Calculated properties

With vdW-DF, we obtain for the CdPb4Te5 (100) surface (space group C2/m, no. 12) (11.6 Å film) a calculated lowest direct bandgap of 0.670 eV.
Calculations on the AlCu2Co (11-20) surface (space group R3m, no. 160) (7.8 Å film) with r²SCAN (remark: doubtful: it includes the strain energy of another functional's geometry) yield a specific surface energy of 1.7 J m-2.
With r²SCAN, we obtain for the Ga2GeSe (110) surface (space group I-42d, no. 122) (6.1 Å film) a specific surface energy of 0.7 J m-2.
Calculations on GaRh2CaGe (space group P4/nmm, no. 129) with PET-OMAD-S (machine-learned potential) yield a compression modulus of 120 GPa.
Calculations on Ga3Hf (space group Fmmm, no. 69) with r²SCAN yield a cell volume per atom of 17 Å^3/atom. In the lab, Ga3Hf (I4/mmm) shows a volume of 17.01 Å³/atom (diffraction).
With HSE, we obtain for Al2AgCuPtRhTi2 (space group I-4, no. 82) a cell volume per atom of 15 Å^3/atom.
With GGA-PBEsol, we obtain for the CuGeP2 (110) surface (space group I-42d, no. 122) (3.7 Å film) a specific surface energy of 0.9 J m-2.
Calculations on a Ni-on-Zn substitution (Ni_Zn) in ZnHf3O (space group Cmcm, no. 63) (1 in 6) with r²SCAN yield a ΔE_sub of -0.4 eV.
With HSE, we obtain for a neutral Al-on-Ni antisite in NiAl2O4 (space group Imma) (28-atom cell) a calculated largest Eg near the Fermi energy of 0.679 eV, a calculated HOMO-LUMO energy gap ΔEHL of 0.063 eV, a total magnetization of the cell of 5 μB and a maximum site-projected spin moment of 1.698 μB. In the lab, undoped NiAl2O4 (spinel, Fd-3m) shows an optical gap of 3.34 eV (ceramic, 298 K, UV-Vis absorption).
With mBEEF, we obtain for ZnLa2Ca (space group Immm, no. 71) a calculated E_gap of 0.0 eV.
With r2SCAN+SOC, we obtain for a Ga-on-Al substitution (Ga_Al) in AlPt3 (space group P4/mbm, no. 127) (1 in 8) a density of states N(E) averaged over approximately EF ± 0.4 eV of 0.521 states/eV per atom.
With GGA-PBEsol, we obtain for Cu3FeSb4Te4 (space group Pm, no. 6) (remark: not the ground state) an E_f of 0.1 eV atom⁻¹.
With AM05, we obtain for a vanadium-on-Pt substitution in FeSi-type AlPt (1 in 16) a density of states N(E) averaged over approximately EF ± 0.4 eV of 0.266 states/eV per atom, a spin polarisation near the Fermi level of 19.36 %, a total magnetization of the cell of 3.071 μB and a maximum site-projected spin moment of 2.103 μB.
With GGA-PBEsol, we obtain for the ilmenite-type SnZnO3 (0001) surface (14.0 Å film) a specific surface energy of 0.5 J m-2.
With r²SCAN, we obtain for Cr3Pd (space group Pm-3n) an E_f of 0.5 eV atom⁻¹.
With GGA-PBEsol, we obtain for NiHf2Si2 (space group P4/mbm, no. 127) a compression modulus of 171 GPa.
Calculations on the (100) surface of Pb2FeTaO6 (space group I4/m) (11.2 Å film) with PBEsol+DMFT (remark: not the ground state; doubtful: the cells may differ in a second way, such as a distortion that only some of them made, so their differences needn't come from the stated change) yield a calculated E_gap of 3.0 eV.
With mBEEF, we obtain for a neutral H interstitial (H_i) in AlGaScN3 (space group Cmc21, no. 36) (24-atom cell, from the pure elements) (remark: doubtful: it includes the strain energy of another functional's geometry) a formation enthalpy of 2.1 eV.
Calculations on Bi2Au3Mg8 (space group Cmmm, no. 65) with GGA-PBEsol (remark: without LO-TO splitting) yield a highest Γ-point phonon frequency of 278 cm-1.
Calculations on a Cu-on-Zn substitution (Cu_Zn) (6-fold site) in Zn8PtCa3 (space group R-3m, no. 166) (1 in 32) with HSE yield a ΔE_sub of 0.1 eV.
Calculations on a Lu-on-Sr substitution (Lu_Sr) in WSrO4 (space group C2/c, no. 15) (1 in 4) with MS-B86bl yield a calculated largest Eg near the Fermi energy of 3.775 eV and a calculated HOMO-LUMO energy gap ΔEHL of 0.000 eV.
With rev-vdW-DF2, we obtain for a two-dimensional crystal of CuClI (space group C2/m, no. 12) (2 layers) (remark: doubtful) a workfunction of 5.9 eV.
With PET-MAD-S 1.6 (machine-learned potential), we obtain for ZnHg2MgS4 (space group P3m1, no. 156) a Hill shear modulus of 17.90 GPa, a Hill-averaged Young's modulus of 48.78 GPa, an elastic stiffness coefficient c11 of 80.46 GPa, an elastic stiffness coefficient c12 of 47.87 GPa, an elastic stiffness coefficient c13 of 42.44 GPa and an elastic stiffness coefficient c33 of 106.9 GPa.
With r²SCAN, we obtain for Mg4Ba8AsO11 (space group C2, no. 5) a lattice constant a of 6.126 Å, a lattice constant b of 11.35 Å and a unit-cell parameter c of 13.37 Å.
With GGA-PBEsol, we obtain for the PdY2Ge2 (100) surface (space group P4/mbm, no. 127) (10.1 Å film) a workfunction of 3.3 eV.
With GGA-PBEsol, we obtain for the (010) surface of SrAgVTe3 (space group P21/m) (6.3 Å film) a magnetic moment of 0.1 μB per atom.
With HSE, we obtain for the W3Nb5 (110) surface (space group P4/mmm, no. 123) (4.5 Å film) a calculated E_gap of 0.0 eV.
With r²SCAN, we obtain for Au4Co16Ti3Sc (space group P-43m, no. 215) (remark: doubtful) a magnetic moment of 1.0 μB per atom.
With mBEEF, we obtain for Al6AuAg7 (space group Amm2, no. 38) (remark: doubtful: it includes the strain energy of another functional's geometry) an E_f of -0.2 eV atom⁻¹.
With LDA, we obtain for Pd5YMgAsP (space group P4mm, no. 99) (remark: doubtful: it includes the strain energy of another functional's geometry) a mixing enthalpy with respect to P4/mmm MgYPd5P2 and P4/mmm MgYPd5As2 of 2.688 meV/atom.
With MVS, we obtain for Ga2NbV2 (space group P4/mbm, no. 127) a density of states N(E) averaged over approximately EF ± 0.4 eV of 0.528 states/eV per atom.
Calculations on the PtSrAs (11-20) surface (space group P-6m2, no. 187) (6.4 Å film) with HSE yield a workfunction of 3.7 eV.